Within LDA+U, neutral antisite Mn on the Fe sublattice in rhombohedral Mn₂FeTaO₆ (space group R3) (supercell of 40 atoms) is found to have a calculated largest energy gap near the Fermi level of 0.639 eV and a calculated HOMO-LUMO gap of 0.639 eV.
Neutral antisite Te on the S sublattice (site 3 of 6) in trigonal ordered Mg₀.₂₅Zn₀.₇₅S₀.₇₅Te₀.₂₅ (space group P3m1) (supercell of 48 atoms) was studied in HSE06 hybrid DFT, where its calculated largest energy gap near the Fermi level equals 1.499 eV and its calculated HOMO-LUMO gap equals 1.499 eV.
A neutral Ga vacancy in GaAlBN3 (space group P21) (36-atom cell) was studied in HSE06 hybrid DFT, where its calculated largest energy gap near the Fermi level equals 3.097 eV, its calculated HOMO-LUMO gap equals 0.558 eV, its total spin moment per cell equals 3 μB and its maximum local spin moment equals 0.529 μB.
Pt6Pd6S23Cl (space group Cm) was studied in HSE06+D3(BJ), where its calculated largest energy gap near the Fermi level equals 0.508 eV, its calculated HOMO-LUMO gap equals 0.307 eV and its maximum local spin moment equals 0.241 μB.
Within DD-r²SCANH, a neutral Cd vacancy (site 2 of 2) in YCd2BiO6 (space group R3) (30-atom cell) (remark: doubtful) is found to have a calculated largest energy gap near the Fermi level of 2.029 eV.
chalcopyrite ZnSiP2 (space group I-42d) was studied in HSE06 hybrid DFT, where its calculated largest energy gap near the Fermi level equals 2.028 eV and its calculated HOMO-LUMO gap equals 2.028 eV. In the lab, it shows a band gap of 2.07 eV (experimental pseudodirect gap quoted from Landolt-Börnstein).
Within HSE06 hybrid DFT, a neutral O vacancy (3-fold site) in UCdO4 (space group Cmmm) (24-atom cell) (remark: doubtful) is found to have a calculated largest energy gap near the Fermi level of 1.418 eV.
An I atom occupying a Se lattice site (site 2 of 4) in monoclinic silicon diselenide (space group P2₁/c) (on 1 of 16 sublattice sites) was studied in HSE06+D3(BJ), where its calculated largest energy gap near the Fermi level equals 1.638 eV and its calculated HOMO-LUMO gap equals 0.000 eV. When undoped SiSe2 (phase not stated) is measured, the band gap is 2.4 eV.
Within HISS, tetragonal zircon bismuth vanadate is found to have a calculated largest energy gap near the Fermi level of 4.370 eV and a calculated HOMO-LUMO gap of 4.370 eV.
A neutral vacancy on the O sublattice (site 3 of 6) in monoclinic MgZnSn₃O₈ (space group Cm) (supercell of 26 atoms) was studied in WC, where its calculated largest energy gap near the Fermi level equals 1.479 eV and its calculated HOMO-LUMO gap equals 1.479 eV.
Within DFT-LDA, a Nb atom occupying a Bi lattice site (site 2 of 2) in trigonal GeBi₄Te₇ (space group P3̄m1) (on 1 of 12 sublattice sites) is found to have a calculated largest energy gap near the Fermi level of 0.355 eV and a calculated HOMO-LUMO gap of 0.000 eV. When undoped GeBi4Te7 (P-3m1) is measured, the band gap is 0.21 eV (electrical resistivity).
Within r²SCAN+rVV10, neutral antisite As on the N sublattice in orthorhombic CaMn₂NAs (space group Cmcm) (supercell of 30 atoms) is found to have a calculated largest energy gap near the Fermi level of 0.581 eV and a calculated HOMO-LUMO gap of 0.581 eV.
Within DFT-LDA, a neutral Te vacancy (site 2 of 9) in a sheet of Bi3InSb2Te9 (30-atom cell) is found to have a calculated largest energy gap near the Fermi level of 0.501 eV and a calculated HOMO-LUMO gap of 0.018 eV.
Within r2SCAN meta-GGA, monoclinic CsGaSe₂ (space group C2/c) is found to have a calculated largest energy gap near the Fermi level of 2.957 eV and a calculated HOMO-LUMO gap of 2.957 eV.
Within HISS, a Hg atom occupying a Zn lattice site in monoclinic Ba₂ZnBi₂ (space group C2/c) (on 1 of 6 sublattice sites) is found to have a calculated largest energy gap near the Fermi level of 0.578 eV and a calculated HOMO-LUMO gap of 0.578 eV.
Within GW (G0W0@PBE), CaGeO3 (space group C2/c) is found to have a calculated largest energy gap near the Fermi level of 5.350 eV and a calculated HOMO-LUMO gap of 5.350 eV.
Within DD-RSH-CAM, an Ir atom occupying a Pb lattice site (6-fold site) in tetragonal red lead (space group P4₂/mbc) (on 1 of 12 sublattice sites) is found to have a calculated largest energy gap near the Fermi level of 2.208 eV, a calculated HOMO-LUMO gap of 2.208 eV, a total spin moment per cell of 1 μB and a maximum local spin moment of 0.624 μB. In the lab, undoped Pb3O4 (red lead, P42/mbc) shows a band gap of 2.25 eV.
A Cl atom occupying a S lattice site in triclinic HfSSe (space group P1̄) (on 1 of 12 sublattice sites) was studied in r²SCAN+D3(BJ), where its calculated largest energy gap near the Fermi level equals 1.171 eV and its calculated HOMO-LUMO gap equals 0.000 eV.
orthorhombic CsCuSe₄ (space group P2₁2₁2₁) was studied in r2SCAN meta-GGA, where its calculated largest energy gap near the Fermi level equals 0.918 eV and its calculated HOMO-LUMO gap equals 0.918 eV.
A neutral H interstitial defect in vacancy-ordered double perovskite rubidium hexachlorozirconate (space group Fm3̄m) (supercell of 36 atoms) was studied in r2SCAN meta-GGA, where its calculated largest energy gap near the Fermi level equals 3.852 eV and its calculated HOMO-LUMO gap equals 0.000 eV.
Se substituting for Ge in rutile GeO2 (space group P42/mnm) (25% Se) was studied in evGW0@r²SCAN, where its calculated largest energy gap near the Fermi level equals 2.885 eV and its calculated HOMO-LUMO gap equals 2.885 eV. Measurements on undoped GeO2 (rutile, P42/mnm) find a band gap of 4.6 eV.
Within HSE06 hybrid DFT, Ni substituting for Ag in AgCuCdGeSe4 (space group I-4) (1 in 4) is found to have a calculated largest energy gap near the Fermi level of 0.613 eV, a calculated HOMO-LUMO gap of 0.613 eV, a total spin moment per cell of 1 μB and a maximum local spin moment of 0.958 μB.
orthorhombic Na₃TlI₄ (space group Cmmm) was studied in DD-r²SCANH, where its calculated largest energy gap near the Fermi level equals 4.838 eV and its calculated HOMO-LUMO gap equals 4.838 eV.
rhombohedral Sr₂BiNbO₆ (space group R3) was studied in RS-DDH, where its calculated largest energy gap near the Fermi level equals 4.564 eV and its calculated HOMO-LUMO gap equals 4.564 eV.